Computed values

paramelaconite (Cu₄O₃), As_O defect (site 1 of 2), 1 in every 12 substituted by r2SCAN => lattice constant a 5.952 Å, lattice constant c 9.957 Å, mean distance from the doped site to its 4 nearest neighbours 2.187 Å, change in volume per atom 6.368 %
Hf2TiCu3Ga3 [Amm2] by PET-OMat-S (machine-learned potential) => shear modulus (Hill average) 62.73 GPa, Young's modulus (Hill average) 160.9 GPa, highest zone-centre vibration of the computed cell 247.6 cm⁻¹, energy of mixing from HfCuGa and TiCuGa in the P-62m structure 2.905 meV/atom, Poisson's ratio (Hill average) 0.282, longitudinal speed of sound in a polycrystal 4.675 km/s
CrV2WN4 [P-6m2], neutral W-on-Cr antisite, 32-atom cell by r2SCAN+rVV10 => density of states within about 0.4 eV of the Fermi level 0.477 states/eV per atom
rhombohedral Ir₃Ta (0001) surface [R3̄m], slab thickness = 4.5 Å by HSE12s => work function 4.86 eV
tetragonal AuPd₂Pt₉ [P4/mmm], Ni_Pt defect (site 3 of 4), 1 in every 36 substituted by PBEsol (remark: doubtful) => net spin moment of the cell 2.073 μB
MgCd2S2Te [Cm] by SevenNet-0 (machine-learned potential) => shear modulus (Hill average) 12.62 GPa, Young's modulus (Hill average) 34.55 GPa, Poisson's ratio (Hill average) 0.368, longitudinal speed of sound in a polycrystal 3.741 km/s, transverse speed of sound in a polycrystal 1.707 km/s, elastic Debye temperature 188.3 K
monoclinic ordered InAlTe₂.₅S₀.₅ [Cm] by HSE06+D3(BJ) => calculated band gap 1.12 eV
hexagonal InTi₄GeN₂ [P6̄m2] by PET-OMAD-S (machine-learned potential) (remark: without LO-TO splitting) => highest zone-center phonon frequency 599 cm⁻¹
ZnZrSc₂, (110)-oriented film, thickness t ≈ 9 Å (ordered-cell indices), Al substitution at the outermost Sc sites by PBEsol (remark: doubtful) => density of states within about 0.2 eV of the Fermi level 0.702 states/eV per atom
orthorhombic In₃Ir₂TiZr₂ (010) surface [Amm2], slab thickness = 6.4 Å by r2SCAN => surface energy 1.93 J/m²
cubic Ni₅Ta [F4̄3m] by vdW-DF-cx => density of states within about 0.4 eV of the Fermi level 0.930 states/eV per atom
ramsdellite titanium(IV) oxide, W_Ti defect, 1 in every 8 substituted by HSE06 => calculated widest gap near the Fermi level 2.620 eV, calculated gap between filled and empty levels 0.874 eV, net spin moment of the cell 2 μB [lab value: undoped TiO2 (anatase, I41/amd): band gap 3.25 eV]
hexagonal Al₂Pt₃ [P6₃/mmc] by PBEsol => density of states within about 0.4 eV of the Fermi level 0.213 states/eV per atom, shear modulus (Hill average) 85.98 GPa, Young's modulus (Hill average) 222.4 GPa, elastic constant C11 370.9 GPa, elastic constant C12 138.1 GPa, elastic constant C13 85.56 GPa
orthorhombic ZnPdIrCa₂ (100) surface [Imm2], slab thickness = 8.3 Å by optB88-vdW (remark: doubtful) => density of states within about 0.2 eV of the Fermi level 0.388 states/eV per atom
monoclinic Ag₂SrTe₂ [C2/c] by SevenNet-0 (machine-learned potential) (remark: without LO-TO splitting) => highest zone-center phonon frequency 159 cm⁻¹
monoclinic InMoO₄ [P2₁/c] by PET-OMat-S (machine-learned potential) (remark: without LO-TO splitting) => highest zone-center phonon frequency 759 cm⁻¹
rhombohedral calcium metastannate [R3̄] by mBJ => calculated widest gap near the Fermi level 5.071 eV, calculated gap between filled and empty levels 5.071 eV [lab value: band gap 4.4 eV (powder, optical absorption)]
tetragonal AuRuTi₂ [P4/mmm] by PBEsol => density of states within about 0.2 eV of the Fermi level 0.972 states/eV per atom, mean Fermi velocity 3.196 10⁵ m/s, shear modulus (Hill average) 57.79 GPa, Young's modulus (Hill average) 157.2 GPa, elastic constant C11 290.8 GPa, elastic constant C12 125.7 GPa
orthorhombic AlB₂PAs₂ [Imm2] by r2SCAN => lattice constant a 3.519 Å, lattice constant b 10.56 Å, lattice constant c 5.097 Å
orthorhombic In₂Pt₅ [Cccm] by r2SCAN => lattice constant a 6.850 Å, lattice constant b 12.26 Å, lattice constant c 5.693 Å, density 16.74 g/cm³, mean distance to the nearest neighbour 2.747 Å, shortest distance between two atoms 2.723 Å
Ti2W [P21/m], (010) surface, 6.7 Å film by r2SCAN+SOC => density of states within about 0.2 eV of the Fermi level 1.339 states/eV per atom
monoclinic PdPtS₄ [P2₁/c], neutral V_S defect (next to 2 Pd and 1 S), 24-atom supercell, elemental reference states by rVV10 => formation energy 2.11 eV
NbCoGe [F-43m], (110) surface, 18.0 Å film by HISS (remark: doubtful: it includes the strain energy of another functional's geometry) => surface energy 2.89 J/m²
tetragonal Ni₄PtCo₄ (110) surface [I4/mmm], slab thickness = 21.2 Å by r2SCAN => net magnetic moment 1.22 μB per atom